Simulation summary

Calculations on monoclinic Co3PtNi2 in No. 10 with PET-OMat-S (machine-learned potential) yield a bulk modulus of 174 GPa.
With WC, we obtain for orthorhombic Zr2Ti4GeAs2 in No. 38 a density of states within about 0.2 eV of the Fermi level of 0.545 states/eV per atom.
Calculations on tetragonal Ba2MnSe4 in No. 139 with DFT (PBEsol) (remark: not the ground state; doubtful: it relaxed to a cell whose proportions differ from the given one's by over 8%) yield a formation energy of -1.29 eV per atom.
Calculations on monoclinic Mn3Pt5 in No. 10 (-1% biaxial strain in the (001) plane) with HSE06 hybrid DFT yield a magnetic moment of 0.00 μB per atom.
Calculations on gray arsenic (-2.4% biaxial strain in the (0001) plane) with r²SCAN+D3(BJ) yield a volume of 22.2 Å³ per atom. Experimentally, unstrained As (R-3m) has a volume of 21.30 Å³/atom (4 K, diffraction).
With PBEsol+DMFT, we obtain for tetragonal CaCoAs2 in No. 129 (at 6 GPa) a largest lasting moment of a d shell in the paramagnet of 0.273 μB, a largest instantaneous moment of a d shell of 1.396 μB and a mass enhancement of the quasiparticles of 1.346.
With HSE06 hybrid DFT, we obtain for triclinic FeGe2F6 in No. 2 a calculated band gap of 3.36 eV.
With r²SCAN+rVV10, we obtain for rhombohedral carbon dioxide in No. 167 (remark: doubtful) a lattice constant a of 9.672 Å and a lattice constant c of 11.96 Å.
With DFT-LDA, we obtain for monoclinic Li2YScSe4 in No. 10 a hole mass (harmonic mean over directions) of 0.516 m_e, a shear modulus (Hill average) of 35.42 GPa, a Young's modulus (Hill average) of 87.44 GPa, a Poisson's ratio (Hill average) of 0.234 and a longitudinal speed of sound in a polycrystal of 4.644 km/s.
With EAM (force field), we obtain for tetragonal Fe5Co2Ni in No. 139 a shear modulus (Hill average) of 65.30 GPa, a Young's modulus (Hill average) of 173.7 GPa, an elastic constant C11 of 204.3 GPa, an elastic constant C12 of 153.1 GPa, an elastic constant C13 of 153.1 GPa and an elastic constant C33 of 204.5 GPa.
With PET-OMat-S (machine-learned potential), we obtain for tetragonal Ag2CdSiTe4 in No. 82 a volume of 32.5 Å³ per atom.
Calculations on ZrTiSi in I4/mmm with SCAN yield a volume of 17.5 Å³ per atom.
Calculations on orthorhombic Fe3PtMn4 in No. 47 with PET-OMat-S (machine-learned potential) yield a shear modulus (Hill average) of 104.2 GPa, a Young's modulus (Hill average) of 204.1 GPa, a Poisson's ratio (Hill average) of -0.021, a longitudinal speed of sound in a polycrystal of 4.421 km/s, a transverse speed of sound in a polycrystal of 3.157 km/s and an elastic Debye temperature of 449.9 K.
With r2SCAN meta-GGA, we obtain for monoclinic WCo4Rh4 in No. 8 (+2% biaxial strain in the (100) plane) a magnetic moment of 0.94 μB per atom.
Calculations on orthorhombic magnesium manganite in No. 63 with DFT (PBEsol) yield a density of states within about 0.4 eV of the Fermi level of 0.304 states/eV per atom, a spin polarisation near the Fermi level of 27.45 % and a largest spin moment on one atom of 3.354 μB.
Calculations on trigonal AuBiCo6In4 in No. 156 with DFT (PBEsol) yield a magnetic moment of 0.50 μB per atom.